Calculations on Lu3MgO in Pm-3m, cubic with SCAN+rVV10 yield a theoretical electronic band gap of 0.00 eV. With HSE, we obtain for MoP in P-6m2, hexagonal ((11-20)-plane biaxial strain: -1%) a theoretical electronic band gap of 0.00 eV. Experiment gives unstrained MoP (P-6m2) a band gap of 0 eV (a metal, no gap). Calculations on FeLaSr2O6 in Fm-3m, cubic (same cell size and shape as Ba2LaFeO6) with SCAN yield a theoretical electronic band gap of 0.90 eV. Calculations on CaSeS in Cmcm, orthorhombic with HSEsol yield a theoretical electronic band gap of 1.11 eV. With HSE, we obtain for Sr5SeS3Te in Cm a theoretical electronic band gap of 3.03 eV. With HSE, we obtain for TiSi3C4 in P3m1, trigonal (uniaxial [0001] strain of +1.6%) a theoretical electronic band gap of 1.54 eV. Calculations on Mg2PbZnSe4 in I-42m with HLE17 yield a theoretical electronic band gap of 2.36 eV. With DD-PBE0, we obtain for HfMgN2 in R-3m, rhombohedral (uniaxial [0001] strain of -1.5%) a theoretical electronic band gap of 2.07 eV.